First-principles data

alpha-tantalum hemicarbide (P-3m1, no. 164)
functional: PBEsol
mean atomic volume: 13.6 A^3/atom
experiment: volume 13.77 Å³/atom (293 K, diffraction)

CdBe4S4Te (R3m)
functional: MACE-MPA-0 (machine-learned potential)
mean atomic volume: 18.3 A^3/atom